First-principles data

| crystal | symmetry | case | measured | functional | remark | energy of formation [eV/atom] |
|---|---|---|---|---|---|---|
| CoPtNi2Si4 | Pm | - | - | r²SCAN+rVV10 | doubtful: it includes the strain energy of another functional's geometry | -0.55 |
| cadmium tantalum vanadium oxide (CdTaVO₆) | P1̄ | P-1 order with 67% unlike pairs | - | PBEsol | - | -2.34 |
| Bi3V3N8 | Pm | - | - | SevenNet-0 (machine-learned potential) | doubtful: it relaxed to a cell whose proportions differ from the given one's by over 8% | -0.07 |
| cobalt gallium germanide (Co₇Ga₆Ge₂) | Fd3̄m | - | - | PBE | - | -0.21 |
| RuNiGeSi | Pmn21 | - | - | MS2 | doubtful: it includes the strain energy of another functional's geometry | -0.41 |
| Mn-Co-Ni compound MnCo₄Ni₃ | P4̄m2 | - | - | PBE | - | 0.00 |
| rubidium vanadium oxide (RbV₈O₁₆) | P1̄ | - | - | PBE+U | - | -2.48 |
| δ-gallium selenide | - | - | GaSe (P-6m2): formation enthalpy = -159 kJ/mol (298 K) | LDA | doubtful: it includes the strain energy of another functional's geometry | -0.55 |
| lithium gold chloride (Li₂AuCl₃) | P3̄m1 | - | - | r2SCAN | - | -1.32 |
| GeSn₂ZnO₄ | P4mm | - | - | LDA | doubtful: it includes the strain energy of another functional's geometry | -1.25 |
| KGeAsCl₂ | P6̄m2 | - | - | PBE | - | -0.73 |
| Nb₂O₅ (niobium pentoxide) | Pbam | - | Nb2O5 (phase not stated): formation enthalpy = -1940 kJ/mol (298 K) | r2SCAN | doubtful: it includes the strain energy of another functional's geometry | -2.84 |
| scandium gallium aluminum nitride (Sc₂GaAl₃N₆) | Cm | - | - | MACE-MPA-0+D3(BJ) (machine-learned potential) | - | -1.43 |
| TaTi2C2Si | P-6m2 | - | - | r2SCAN | - | -0.86 |
| CrWFe₂Ga₄Ge₄ | I4̄2m | - | - | MACE-MPA-0 (machine-learned potential) | - | -0.02 |
| Y2ScAlN4 | R-3m | - | - | vdW-DF-cx | doubtful: it includes the strain energy of another functional's geometry | -1.73 |
| Mo-Co-Al compound MoCo₂Al | Fm3̄m | - | - | PBE | doubtful: it includes the strain energy of another functional's geometry | -0.16 |
| LiWO3 | Pm-3m | - | - | LDA | - | -2.41 |
| platinum cobalt boride (PtCoB₂) | P2₁/m | - | - | PET-OMat-S (machine-learned potential) | - | -0.10 |
| ordered Cd₀.₂₅Mg₀.₇₅S | P3m1 | - | - | WC | doubtful: it includes the strain energy of another functional's geometry | -1.23 |
| sodium chromium fluoride (NaCr₄F₁₃) | I4̄ | - | - | PBE+U | - | -2.84 |
| Ruddlesden–Popper Li₂SrTa₂O₇ | I4/mmm | - | - | LDA | doubtful: it includes the strain energy of another functional's geometry | -3.15 |
| PbZnSeTe | P3m1 | - | - | PBEsol | - | -0.31 |
| GePbCSn | Pmm2 | - | - | PBE | - | 0.78 |